Q: What does r2SCAN give for silver iron cobalt oxide (Ag3Fe2CoO6) (space group C2/m, No. 12)?
A: The magnetic moment is 0.00 Bohr magnetons per atom.

Q: What does PBEsol give for ZrSi3O8 (space group P-4m2, No. 115)?
A: The a-axis lattice constant is 5.477 angstrom, the unit-cell parameter c is 8.004 angstrom, the mass density is 2.099 g cm⁻³, the mean nearest-neighbor separation is 1.645 angstrom, the minimum first-shell distance around O is 1.614 angstrom and the longest O bond length in the first coordination shell is 1.628 angstrom.

Task: estimate the PBEsol0 result for Mo2Se3Te (space group P3m1) (+1.6% biaxial strain in the (0001) plane, other dimensions held).
Answer: theoretical minimum direct energy gap 2.091 eV
Experimentally, Mo2Se3Te (alloy, P63/mmc) has an optical gap of 1.42 eV (1 layer, photoluminescence peak).

Q: What does PBE give for LiSbZr2O6 (space group P4/mmm, No. 123) (remark: doubtful)?
A: The directional harmonic mean hole mass ⟨1/mh*⟩⁻¹ is 1.675 m_e.

Task: estimate the r2SCAN result for InAlPAs (space group Pm) (+3% uniaxial strain along [010]).
Answer: directional harmonic mean hole mass ⟨1/mh*⟩⁻¹ 0.252 m_e, strain-induced change in total energy 6.672 meV/atom and axial stress under uniaxial loading (tensile positive) 2.920 GPa

Q: What does PET-OMat-S (machine-learned potential) give for Hg2SSe (space group P3m1, No. 156)?
A: The K0 is 44 GPa.

Q: What does PBEsol give for V3Cu2S6Te (space group P-62m, No. 189)?
A: The average volume per atom is 15.9 Å³ per atom.

Q: What does PBE give for TiSi5C6 (space group P3m1, No. 156)?
A: The ΔEf is -0.21 eV atom⁻¹.